Simulation summary

crystal, symmetry, case, functional, remark, result, experimental value
ZnPbSiS₄, No. 160, -, DFT (LDA), -, formation energy per atom -0.5 eV atom⁻¹, -
YAlN2, C2/m, -, DFT (PBE), -, εs 13, -
ZrCl₄, No. 13, +1.2% (010) biaxial strain, PBE+D3(BJ), -, "calculated direct gap Eg,dir 3.610 eV", -
Ni3Si, Pm-3m, -, DFT (r2SCAN), -, mean Fermi speed 1.725 10⁵ m/s, -
SnZrHfSiO₈, No. 47, -, AM05, -, direction-averaged hole mass mh (harmonic mean) 2.288 m_0, -
ZnTlY₃P₄, No. 215, -0.8% (001) biaxial strain, WC, -, strain energy 0.677 meV/atom; mean in-plane stress σ∥ (positive = tensile) -0.491 GPa, -
InZnGaO₄, No. 160, -, B3LYP, -, calculated bandgap energy 3.3 eV, "InZnGaO4 (R-3m): band gap = 3.27 eV (powder, optical gap)"
Ga₈P₇Sb, No. 8, -, DFT (PBE), -, mean distance d_avg of the 4 nearest atoms from the Ga site 2.423 angstrom, -
AlGa₂In₃Sb₆, No. 156, -, PET-MAD-S 1.6 (machine-learned potential), -, formation energy per atom -0.2 eV atom⁻¹, -
NbHf₂TaC₄, No. 47, -, DFT (PBEsol), without LO-TO splitting, top zone-centre optical mode 691 1/cm, -
LiBiPb2O6, R3, -0.5% biaxial strain in the (0001) plane, DFT (PBEsol), -, a-axis lattice constant 5.732 angstrom; cell length c 14.64 angstrom; density 8.684 g/cm³; mean NN distance 2.172 angstrom; smallest first-neighbour distance of oxygen 2.139 angstrom; maximum first-shell bond length around oxygen 2.365 angstrom, -
NiSi₂, No. 225, under an applied pressure of 4 GPa, GFN1-xTB (tight binding), -, V/N 14 Å³ per atom, NiSi2 (Fm-3m) at ambient pressure: volume = 13.17 Å³/atom (diffraction)
tetragonal SnSrO₃, No. 140, under uniaxial strain of +2.25% in the [001] direction, DFT (PBEsol), -, V/N 13 Å³ per atom, unstrained SnSrO3 (Pnma): volume = 13.07 Å³/atom (diffraction)
Sr2HfZrO6, P4/mcc, +0.75% biaxial strain in the (001) plane, DFT (PBE), -, (001) out-of-plane strain -0.374 %, -
InGaAlP3, Pmm2, -, hybrid DFT (HSE06), -, "calculated direct gap Eg,dir 2.055 eV", -
ZnO, -, -, DFT (LDA), -, Hill-averaged shear modulus GH 42.42 GPa; Hill-averaged Young's modulus 117.0 GPa; stiffness matrix element C11 222.0 GPa; stiffness matrix element C12 138.8 GPa; stiffness matrix element C13 124.2 GPa, "shear modulus = 46.3 GPa (wurtzite, single crystal, 298 K, Hill average from single-crystal constants, ultrasonic pulse), Young's modulus = 122 GPa (single crystal), C11 = 209.7 GPa (zincite, single crystal, 298 K), C12 = 117.7 GPa (300 K), C13 = 105 GPa (wurtzite)"
ZnMgO₂, No. 31, under uniaxial strain of -1% in the [010] direction, HSE06@PBE, -, "calculated direct gap Eg,dir 3.547 eV", "ZnMgO2 (alloy, P63mc): band gap = 4.5 eV (film)"
AlIn2Ga3As6, P31m, +1.5% shear strain between [11-20] and [0001], DFT (PBEsol), -, mean NN distance 2.476 angstrom; smallest first-neighbour distance of gallium 2.458 angstrom; maximum first-shell bond length around gallium 2.497 angstrom, -
TlAgCs₂Cl₆, No. 123, -, WC, doubtful: it includes the strain energy of another functional's geometry, formation energy per atom -1.3 eV atom⁻¹, -
Sn₂YRbO₆, No. 121, -, MACE-MPA-0 (machine-learned potential), -, V/N 14 Å³ per atom, -
Bi₂Sn₂Ni₃, No. 8, -, MACE-MPA-0 (machine-learned potential), -, formation energy per atom -0.1 eV atom⁻¹, -
YCe, No. 166, -, DFT (PBE), -, magnetization M 0.4 Bohr magnetons per atom, -
Al₃Sc₂B₃N₈, No. 6, -, DFT (r2SCAN), -, a-axis lattice constant 5.440 angstrom; unit cell dimension b 3.007 angstrom; cell length c 9.292 angstrom; density 3.445 g/cm³; mean NN distance 1.720 angstrom; lattice parameter β (conventional cell) 90.06 °, -
Ti3MoS7Se, P3m1, +2.4% uniaxial strain along [11-20], WC, doubtful, electronic DOS in a window of about ±0.4 eV centered on the Fermi energy 0.335 states/eV per atom, -